DFT results

| Formula | Space group | Case | measured | Method | Remark | Result |
|---|---|---|---|---|---|---|
| CdI2-type tin diselenide | - | +1% isotropic strain within the (0001) plane | - | vdW-DF | without LO-TO splitting | highest phonon wavenumber at q = 0 (without LO–TO splitting) 220 cm^-1 |
| Ga2AsSb | P3m1 | on the lattice of Al2AsSb | - | DFT (PBEsol) | - | Voigt–Reuss–Hill shear modulus 33.06 GPa; VRH Young's modulus 82.35 GPa; elastic stiffness constant C11 100.5 GPa; elastic stiffness constant C12 35.73 GPa; elastic stiffness constant C13 22.60 GPa; elastic stiffness constant C33 123.0 GPa |
| Li2Ga2S3Te | - | sheet | - | DFT (PBE) | - | computed bandgap energy 0.00 eV |
| orthorhombic Ru3NiSi8 | Pmmm, #47 | - | - | DFT (PBEsol) | - | density 5.715 g cm⁻³; mean NN distance 2.366 Å; lattice parameter along the a axis 3.755 Å; unit-cell edge length b 5.977 Å; c 7.593 Å; average distance from the Ru site to its 8 nearest neighbors 2.451 Å |
| In5BN4P2 | P3m1 | +1% biaxial strain in the (0001) plane | - | DFT (PBEsol) | - | energy relative to the unstrained structure 2.168 meV/atom; average in-plane stress (tensile positive) 2.150 GPa |
| trigonal SnSi2CGe2 | P3m1, #156 | - | - | rev-vdW-DF2 | - | lattice parameter along the a axis 3.214 Å; c 12.35 Å; density 4.994 g cm⁻³; mean NN distance 2.242 Å; distance from silicon to the closest atom in its first coordination shell 1.908 Å; d_max from Si to its first coordination shell 2.446 Å |
| rhombohedral CuNbO3 | R-3c, #167 | -3.6% strain along the [1-100] axis, no transverse cell relaxation | - | DFT-LDA | - | mean NN distance 1.901 Å; distance from oxygen to the closest atom in its first coordination shell 1.881 Å; d_max from O to its first coordination shell 1.975 Å |
| trigonal W2Mo | P-3m1, #164 | -1.5% isotropic strain within the (0001) plane | - | DFT (PBE) | - | density of states N(E) averaged over approximately E_F ± 0.2 eV 0.490 states/eV per atom; ⟨v_F⟩ 8.081 10⁵ m/s |
| cubic TiCo2Bi | Fm-3m, #225 | - | - | DFT (PBE) | - | density of states N(E) averaged over approximately E_F ± 0.2 eV 1.318 states/eV per atom; ⟨v_F⟩ 1.404 10⁵ m/s; near-E_F spin polarization -63.81 %; largest local spin magnetic moment μ_spin 0.934 μ_B |
| orthorhombic CrZrO3 | Pnma, #62 | - | - | r2SCAN+rVV10 | not the ground state | magnetic moment 0.80 μB/atom |
| monoclinic InGaNSb | Cm, #8 | - | - | DFT-LDA | doubtful: it includes the strain energy of another functional's geometry | enthalpy of formation -0.06 eV per atom |
| tetragonal Ca2ZrPbO6 | P4/mmm, #123 | - | - | SevenNet-l3i5 (machine-learned potential) | without LO-TO splitting | highest phonon wavenumber at q = 0 (without LO–TO splitting) 769 cm^-1 |
| CoFe | Cmmm | - | - | r2SCAN+rVV10 | doubtful: it includes the strain energy of another functional's geometry | enthalpy of formation -0.06 eV per atom |
| tetragonal Ba2SrTi3O9 | P4mm, #99 | -2.4% isotropic strain within the (001) plane | - | PET-OMat-S (machine-learned potential) | - | V/N 13.4 Å^3/atom |
| L12 Ni3Pd | - | - | Ni0.75Pd0.25 (alloy, Fm-3m): saturation moment per atom = 0.59 μB | r2SCAN meta-GGA | - | magnetic moment 0.63 μB/atom |
| orthorhombic InGa2PAs2 | Imm2, #44 | -1% isotropic strain within the (001) plane | - | PET-OMAD-S+D3(BJ) (machine-learned potential) | - | energy relative to the unstrained structure 1.328 meV/atom; average in-plane stress (tensile positive) -0.949 GPa |